DFT results

DFT-r2SCAN run on Al2Co3GeO8 [Imm2], point defect v_O^0 (next to 2 Al and 2 Co), 28-atom cell (remark: doubtful) finished: D(E) averaged from about 0.4 eV below to about 0.4 eV above EF = 0.141 states/eV per atom, degree of spin polarisation around EF = -12.37 %
DFT-r2SCAN run on GaCu2ScO4 [P-3m1], point defect Hg_Ga, 1 in 4 finished: lattice parameter a = 3.166 angstrom, unit-cell edge length c = 11.38 angstrom, average distance from the dopant site to its 6 nearest neighbors = 2.282 angstrom, volume change per atom = 4.553 %
DFT-PBEsol run on vacancy-ordered double perovskite WRb2Cl6(111) surface [Fm-3m], 17.0 Å film finished: WF = 4.0 eV
MACE-MPA-0+D3(BJ) (machine-learned potential) run on Bi2Sb2SeSTe4 [Cm] finished: formation energy per atom = -0.2 eV per atom
DFT-PBE run on Y2Cl3 [C2/m] finished: average volume per atom = 28 Å^3/atom
DFT-PBEsol run on VTaC(11-20) surface [P3m1], 4.5 Å film finished: mean nearest-neighbor separation = 2.012 angstrom, height difference between the highest and lowest nuclei in the film = 3.004 angstrom, minimum atomic pair distance r_min = 1.951 angstrom
PET-OMat-S (machine-learned potential) run on CdZnSeTe [R3m], (11-20) surface, 8.4 Å film finished: γ_surf = 0.1 J/m2
PET-OMAD-S (machine-learned potential) run on SnSi4Ge5 [Cm], point defect B_Si (site 4 of 4), 1 in 12 finished: energy of substitution = 0.8 eV
DFT-r2SCAN run on InTe(101) surface [I4/mcm], 10.8 Å film (remark: doubtful: it includes the strain energy of another functional's geometry) finished: γ_surf = 0.4 J/m2
DFT-PBEsol run on TiZrO4(100) surface [C2/m], 10.3 Å film finished: theoretical minimum direct band gap = 2.038 eV; vs observed: bulk TiZrO4 (alloy, Pbcn): band gap = 3.65 eV (diffuse reflectance at room temperature)
PBE+D3(BJ) run on PtSnS2Se2 [P3m1] finished: lattice parameter a = 3.710 angstrom, unit-cell edge length c = 10.72 angstrom, density = 6.964 g cm⁻³, mean nearest-neighbor separation = 2.546 angstrom, average distance from Se to its 3 nearest neighbors = 2.593 angstrom
DFT-PBEsol run on δ-TiH2(111) surface [Fm-3m], 7.7 Å film (remark: doubtful: it includes the strain energy of another functional's geometry) finished: γ_surf = 1.6 J/m2
DFT-r2SCAN run on Ga2In3P3As2(010) surface [Imm2], 6.1 Å film finished: E_vac − E_VBM = 5.1 eV
DFT-PBE run on W3TaSi8 [Pmmm], point defect v_W^0 (site 1 of 2), 24-atom cell, from the pure elements finished: formation enthalpy = 3.9 eV
DFT (LDA) run on TiO2(10-11) surface [P3221], 3.9 Å film finished: γ_surf = 0.6 J/m2; vs observed: TiO2 (rutile, P42/mnm): mean surface energy = 2.2 J/m² (calorimetry)
HSE06@PBE run on Al3P2As(11-20) surface [P3m1], 5.9 Å film finished: theoretical electronic band gap = 1.0 eV
DFT (LDA) run on polar orthorhombic ZrO2(100) surface, 8.0 Å film (remark: doubtful: it includes the strain energy of another functional's geometry) finished: γ_surf = 1.8 J/m2; vs observed: ZrO2 (monoclinic, P21/c): mean surface energy = 3.4 J/m² (surface enthalpy, anhydrous surface, averaged over facets, calorimetry on nanoparticles)
DFT-r2SCAN run on Sc8Al7Au [Fd-3m], far pair finished: D(E) averaged from about 0.4 eV below to about 0.4 eV above EF = 0.589 states/eV per atom
SevenNet-l3i5+D3(BJ) (machine-learned potential) run on Ge3Si3N8 [P-6], In substituting for Si, 1 in 6 finished: energy of substitution = 5.4 eV
DFT-PBE run on AlInSc2N4(010) surface [C2/m], 7.9 Å film finished: γ_surf = 2.1 J/m2
r2SCAN+D3(BJ) run on Be2BrCl3 [Cm] finished: average volume per atom = 23 Å^3/atom
MACE-MPA-0 (machine-learned potential) run on Mg3F2Br4(100) surface [I4/mmm], 3.9 Å film finished: γ_surf = 0.3 J/m2
DFT-PBE run on zincblende MgTe(110) surface, 11.5 Å film finished: mean nearest-neighbor separation = 2.771 angstrom, height difference between the highest and lowest nuclei in the film = 9.550 angstrom, minimum atomic pair distance r_min = 2.740 angstrom
PBE+D3(BJ) run on Sn2TiS4Se2 [C2/m] finished: D(E) averaged from about 0.2 eV below to about 0.2 eV above EF = 0.194 states/eV per atom
DFT-r2SCAN run on MoWGeSi3(010) surface [Amm2], 4.6 Å film finished: WF = 4.3 eV
DFT (LDA) run on GaAl7 [R-3m], (11-20) surface, 6.9 Å film finished: WF = 4.2 eV
DFT-PBE run on CsCl-type FeV(110) surface, 6.1 Å film (remark: doubtful) finished: largest single-site spin moment (m_max) = 0.374 μB, degree of spin polarisation around EF = -12.91 %
DFT-PBE run on Co9RhIr2 [P-62m] finished: formation energy per atom = 0.1 eV per atom
DFT-PBEsol run on GaInNAs(11-20) surface [P3m1], 7.4 Å film finished: E_vac − E_VBM = 4.7 eV
DFT-r2SCAN run on Ga5AlN6 [R3], C substituting for N (site 2 of 4), 1 in 24 finished: M_tot per cell = 1 μB, largest single-site spin moment (m_max) = 0.207 μB
DFT-r2SCAN run on hcp Cu(0001) surface, 10.3 Å film (remark: doubtful: it includes the strain energy of another functional's geometry) finished: γ_surf = 1.5 J/m2; vs observed: Cu (Fm-3m): mean surface energy = 1.67 J/m² (solid-vapour, used for boundary data at 1065 C)
DFT-HSE06 run on GeBrI [P3m1] finished: theoretical largest energy gap near the Fermi level = 2.785 eV, theoretical E_gap (HOMO-LUMO) = 2.785 eV